In3GaGe4O14 (R-3m) | MACE-MPA-0 (machine-learned potential) | volume: 10.7 Å³ per atom
RuAl3 (P63/mmc) | PBEsol | volume: 15.2 Å³ per atom
CaLaRu4Ge4 (calcium lanthanum ruthenium germanide) (P4/mmm, no. 123) | r2SCAN | volume: 18.5 Å³ per atom
Mg3LaZr2 (P4/mmm) | BEEF-vdW | volume: 24.7 Å³ per atom
YZn2AlGa intermetallic (Pmm2, no. 25) | PBEsol | volume: 17.7 Å³ per atom
W4PtS10 (C2/m) | r2SCAN+rVV10 | volume: 18.9 Å³ per atom
C3 Hf8 Si1 (R-3m, no. 166) | r2SCAN | volume: 17.8 Å³ per atom
VNi5 intermetallic (Cmmm, no. 65), -1.5% [001] uniaxial strain | r2SCAN | volume: 10.7 Å³ per atom
Pb2 S1 Se3 Zn2 (Cm, no. 8) | MACE-MPA-0 (machine-learned potential) | volume: 24.5 Å³ per atom
HfGa2-type TiAl2, (100) plane strained biaxially by -2.4% | PBEsol | volume: 15.1 Å³ per atom; vs experimental value: unstrained TiAl2 (Cmmm): volume = 16.09 Å³/atom (diffraction)
LuAl2 intermetallic (P6/mmm, no. 191) | PET-MAD-S 1.6 (machine-learned potential) | volume: 19.7 Å³ per atom
Co8Fe4GaSi3 (Pm-3m) | PBEsol | volume: 10.8 Å³ per atom